DFT results

When a two-dimensional (2D) nanosheet of VGe2As (space group No. 160) (number of layers: 1) is calculated with DFT (LDA) (remark: doubtful: it includes the strain energy of another functional's geometry), the ΔE_f is 0.22 eV/atom.

When PbAu2Ca2 (space group No. 127) is calculated with PBE+D3(BJ) (remark: doubtful: it includes the strain energy of another functional's geometry), the ΔE_f is -0.70 eV/atom.

When HfGeO4 (space group P2/c) is calculated with MACE-MPA-0 (machine-learned potential), the ΔE_f is -2.68 eV/atom.

When AlNaGe (space group No. 129) is calculated with DFT-PBE (remark: doubtful: it includes the strain energy of another functional's geometry), the ΔE_f is -0.20 eV/atom.

When Hf2NbMo3N6 (space group P-62m) is calculated with r²SCAN+SOC (remark: doubtful: it includes the strain energy of another functional's geometry), the ΔE_f is -0.98 eV/atom.

We ran rev-vdW-DF2 on ordered Mo0.25W0.75Se0.5Te1.5 (space group No. 25) and found that its ΔE_f is -0.20 eV/atom.

When ordered In0.5Ga0.375Al0.125N (space group No. 6) is calculated with DFT (LDA), the ΔE_f is -0.56 eV/atom.

When delta-Al3Ni2 is calculated with vdW-DF-C09 (remark: doubtful: it includes the strain energy of another functional's geometry), the ΔE_f is -0.60 eV/atom. When it is measured, the formation enthalpy is -283 kJ/mol (δ, 298 K).

We ran SevenNet-0 (machine-learned potential) on PdMgO2 (space group No. 166) and found that its ΔE_f is -1.31 eV/atom.

When VNbIn2O6 (space group No. 148) is calculated with DFT-PBEsol, the ΔE_f is -1.93 eV/atom.

We ran RPBE on a two-dimensional (2D) nanosheet of PtHfS2Te2 (space group No. 6) (number of layers: 1) (remark: doubtful: it includes the strain energy of another functional's geometry) and found that its ΔE_f is -0.68 eV/atom.

We ran DFT-PBEsol on NiCoWMn (space group No. 69) (remark: doubtful: it includes the strain energy of another functional's geometry) and found that its ΔE_f is 0.01 eV/atom.

When AlCoAg (space group No. 107) is calculated with DFT-PBE (remark: doubtful: it includes the strain energy of another functional's geometry), the ΔE_f is -0.03 eV/atom.

When MnP-type IrSi (space group Pnma) is calculated with DFT-r2SCAN (remark: doubtful: it includes the strain energy of another functional's geometry), the ΔE_f is -0.73 eV/atom. Measurements on IrSi (Pnma) find a formation enthalpy of -127.6 kJ/mol (powder, high-temperature mixing calorimetry).

We ran MACE-MPA-0+D3(BJ) (machine-learned potential) on Mo3SeS5 (space group Cm) and found that its ΔE_f is -0.95 eV/atom.

We ran PBE+D3(BJ) on ordered InSe0.5S0.5 (space group No. 164) and found that its ΔE_f is -0.54 eV/atom.

When rhombohedral BiFeO3 (space group R3c) is calculated with DFT-r2SCAN (remark: not the ground state; doubtful: it includes the strain energy of another functional's geometry), the ΔE_f is -1.45 eV/atom.

When AlGa3In2As3P3 (space group No. 8) is calculated with MACE-MPA-0 (machine-learned potential), the ΔE_f is -0.35 eV/atom.

We ran DFT (LDA) on Ti4ZrHfN6 (space group No. 5) and found that its ΔE_f is -2.38 eV/atom.

When palladium ditelluride (PdTe2) (space group No. 205) is calculated with DFT-PBEsol (remark: doubtful: it includes the strain energy of another functional's geometry), the ΔE_f is -0.32 eV/atom. In the lab, PdTe2 (P-3m1) shows a formation enthalpy of -75.75 kJ/mol (298.15 K, solution calorimetry).

We ran PBE+D3(BJ) on In3GaSe3S (space group Pm) and found that its ΔE_f is -0.52 eV/atom.

We ran DFT (LDA) on AlIn2NP2 (space group No. 156) (remark: doubtful: it includes the strain energy of another functional's geometry) and found that its ΔE_f is -0.23 eV/atom.

We ran PET-OMat-S (machine-learned potential) on SnSi5Ge6 (space group No. 8) and found that its ΔE_f is 0.05 eV/atom.

When AlSc2YN4 (space group No. 25) is calculated with PET-OMat-S (machine-learned potential), the ΔE_f is -1.56 eV/atom.